PBEsol gives SrNiCuSi [P63mc] an energy of formation of -0.4 eV/atom. r2SCAN predicts that GaScGeTe [P2/m, no. 10] (superlattice with 1/1 periodicity) has a density of 5.584 g/cm³, a mean distance to the nearest neighbour of 2.698 Å, a lattice constant a of 7.203 Å, a lattice constant b of 3.940 Å, a lattice constant c of 7.213 Å and a β of the conventional cell of 113.8 °. HSE06 predicts that Ga3InN2As2 [P-4m2, no. 115] has a density of states within about 0.4 eV of the Fermi level of 0.058 states/eV per atom. MS0 predicts that Ta8MnFeP2 [P4/m] (2 + 2 superlattice) has a net moment of 0.1 μB/atom. PET-OMat-S (machine-learned potential) gives GaAl2InAs2Sb2 [P1, no. 1] a volume of 28 Å³/atom. HSE12s gives Ga3Al3Rh4Ir2 [Pmmm, no. 47] (superlattice with 2/2 periodicity) a density of states within about 0.4 eV of the Fermi level of 0.256 states/eV per atom. WC predicts that SrNa2SeS [P3m1, no. 156] (superlattice with 1/1 periodicity) has a mean electron mass of 0.24 m_e. r2SCAN+rVV10 predicts that HfCrC2 [I41/amd, no. 141] (remark: doubtful) has an orbital moment of the most magnetic element of -0.007 μB. r2SCAN+rVV10 predicts that L12 Co3V has a density of states within about 0.4 eV of the Fermi level of 0.815 states/eV per atom. Measurements on CeCuOS (P4/nmm) find a = 3.923, c = 8.348 Å (diffraction). PBEsol gives CeCuOS [P4/nmm] a lattice constant a of 3.837 Å, a lattice constant c of 8.324 Å, a density of 6.822 g/cm³, a mean distance to the nearest neighbour of 2.339 Å and a mean distance from Cu to its 4 nearest neighbours of 2.375 Å. LDA gives Sn3Te [P4/mmm, no. 123] (remark: doubtful) a density of states within about 0.4 eV of the Fermi level of 0.477 states/eV per atom. PET-OMat-S (machine-learned potential) predicts that Al4Y6CdMg [P4/mmm, no. 123] (superlattice with 1/1 periodicity) has an energy of formation of -0.4 eV/atom. PBEsol predicts that AuLa2LiO2TeS [Pm, no. 6] (superlattice with 2/2 periodicity) has a density of 7.256 g/cm³, a mean distance to the nearest neighbour of 2.439 Å, a lattice constant a of 8.237 Å, a lattice constant b of 4.120 Å, a lattice constant c of 9.082 Å and a β of the conventional cell of 90.38 °. HSE06+D3 predicts that SnSeS [P3m1, no. 156] (superlattice with 3/3 periodicity) has a volume of 25 Å³/atom. r2SCAN predicts that SnInBaH [P3m1, no. 156] has a mean electron mass of 0.05 m_e. PBEsol gives GaZnPd4Zr2 [P-3m1, no. 164] (superlattice with 1/1 periodicity) an energy of formation of -0.7 eV/atom.